Calculated properties

formula; space group; system; theory; remark; result; expt.
AgHg2GaS4; Pmn21; -; PET-OMAD-S (machine-learned potential); -; lowest optical phonon at the zone centre (negative if imaginary) 21.84 cm⁻¹; -
Au2AlSn; P-6m2; -0.75% uniaxial strain along [0001]; PET-OMat-S (machine-learned potential); -; lowest optical phonon at the zone centre (negative if imaginary) 38.02 cm⁻¹; -
LiAg2SbI6; P4/m; -; PBE+D3(BJ); -; lowest optical phonon at the zone centre (negative if imaginary) -52.95 cm⁻¹; -
2H delafossite copper(I) aluminate; -; at 15 GPa; GGA-PBEsol; -; "lowest optical phonon at the zone centre (negative if imaginary) 62.10 cm⁻¹; mean electronic relative permittivity 5.857"; CuAlO2 (R-3m) at ambient pressure: electronic permittivity = 3.6 (single crystal, along c, refractive index from interference fringes)
hcp cobalt metal; -; -; GGA-PBEsol; -; lowest optical phonon at the zone centre (negative if imaginary) 163.9 cm⁻¹; -
PTaO4; Cmmm; +1% uniaxial strain along [010]; GGA-PBEsol; -; lowest optical phonon at the zone centre (negative if imaginary) 141.4 cm⁻¹; -
hcp Ag; P63/mmc; -; r²SCAN; -; lowest optical phonon at the zone centre (negative if imaginary) 68.14 cm⁻¹; -
Nowotny–Juza lithium zinc phosphide; -; +2% biaxial strain in the (001) plane; GGA-PBE; -; lowest optical phonon at the zone centre (negative if imaginary) 210.9 cm⁻¹; -
Cd3In; Pm-3m; -; LDA; -; lowest optical phonon at the zone centre (negative if imaginary) 59.18 cm⁻¹; -
ordered GaP0.5As0.25Sb0.25; P-42m; -; SevenNet-0 (machine-learned potential); -; lowest optical phonon at the zone centre (negative if imaginary) 71.49 cm⁻¹; -
wurtzite GaN; P63mc; +2.4% biaxial strain in the (11-20) plane; GGA-PBE; -; lowest optical phonon at the zone centre (negative if imaginary) 136.2 cm⁻¹; -
MgMnSeTe; Pmm2; -; PET-OMat-S (machine-learned potential); not the ground state; lowest optical phonon at the zone centre (negative if imaginary) 56.80 cm⁻¹; -
rutile stannic oxide; P42/mnm; +0.75% shear strain between [100] and [001]; rigid-ion Morse (force field); -; lowest optical phonon at the zone centre (negative if imaginary) 171.3 cm⁻¹; -
LiNbO3-type magnesium metastannate; -; -3% uniaxial strain along [0001], other dimensions held; PET-OMat-S (machine-learned potential); -; lowest optical phonon at the zone centre (negative if imaginary) 185.9 cm⁻¹; -
CdZnNBr; R3m; -; PET-OMat-S+D3(BJ) (machine-learned potential); -; lowest optical phonon at the zone centre (negative if imaginary) 36.66 cm⁻¹; -
ordered YSc0.5Ga0.5N2; R3m; -; PET-OMat-S+D3(BJ) (machine-learned potential); -; lowest optical phonon at the zone centre (negative if imaginary) 75.26 cm⁻¹; -
Pt2Au; P-3m1; on the lattice of Pt2Pd; GGA-PBE; -; lowest optical phonon at the zone centre (negative if imaginary) 66.29 cm⁻¹; -
trigonal elemental selenium; -; -; AM05; -; lowest optical phonon at the zone centre (negative if imaginary) 117.2 cm⁻¹; -
LuPO4 (lutetium orthophosphate); I41/amd; on the lattice of LaPO4; PET-OMAD-S (machine-learned potential); -; lowest optical phonon at the zone centre (negative if imaginary) -74.78 cm⁻¹; -
ordered Ge0.875Si0.125; P3m1; -; PET-MAD-S 1.6 (machine-learned potential); -; lowest optical phonon at the zone centre (negative if imaginary) 50.04 cm⁻¹; -
Cu3TaSe4 (copper tantalum selenide); P-43m; -; PET-OMAD-S (machine-learned potential); -; lowest optical phonon at the zone centre (negative if imaginary) 72.22 cm⁻¹; -
Ga2AlPSb2; P3m1; -; PET-MAD-S 1.6 (machine-learned potential); -; lowest optical phonon at the zone centre (negative if imaginary) 47.08 cm⁻¹; -
Ta5Al2C3; R-3m; -; SevenNet-l3i5 (machine-learned potential); -; lowest optical phonon at the zone centre (negative if imaginary) 39.53 cm⁻¹; -
ordered In0.5Al0.5BN2; P3m1; -; SevenNet-0 (machine-learned potential); -; lowest optical phonon at the zone centre (negative if imaginary) 87.20 cm⁻¹; -
InAsOF5; C2/m; -; SevenNet-0 (machine-learned potential); -; lowest optical phonon at the zone centre (negative if imaginary) 26.41 cm⁻¹; -
ordered Si0.5Ge0.5C; P-6m2; -; LDA; -; lowest optical phonon at the zone centre (negative if imaginary) 49.05 cm⁻¹; -
tausonite (strontium titanium oxide); -; +2.4% biaxial strain in the (001) plane; GGA-PBEsol; -; "lowest optical phonon at the zone centre (negative if imaginary) -207.6 cm⁻¹; mean electronic relative permittivity 6.361"; unstrained SrTiO3 (perovskite, Pm-3m): electronic permittivity = 5.2
InScO3; P63/mmc; -; MACE-MPA-0 (machine-learned potential); -; lowest optical phonon at the zone centre (negative if imaginary) 67.31 cm⁻¹; -
AlN; F-43m; -1.6% biaxial strain in the (001) plane; GGA-PBEsol; -; "lowest optical phonon at the zone centre (negative if imaginary) 659.8 cm⁻¹; mean electronic relative permittivity 4.615"; unstrained AlN (zinc blende, F-43m): electronic permittivity = 4.2
AgAuCuSn; P3m1; -; PET-OMAD-S (machine-learned potential); -; lowest optical phonon at the zone centre (negative if imaginary) 96.33 cm⁻¹; -
Au3PdSn4; P2/m; -; PET-OMat-S (machine-learned potential); -; lowest optical phonon at the zone centre (negative if imaginary) 29.93 cm⁻¹; -
Cu2O; Pn-3m; +1.5% uniaxial strain along [110]; GGA-PBE; -; lowest optical phonon at the zone centre (negative if imaginary) 58.97 cm⁻¹; -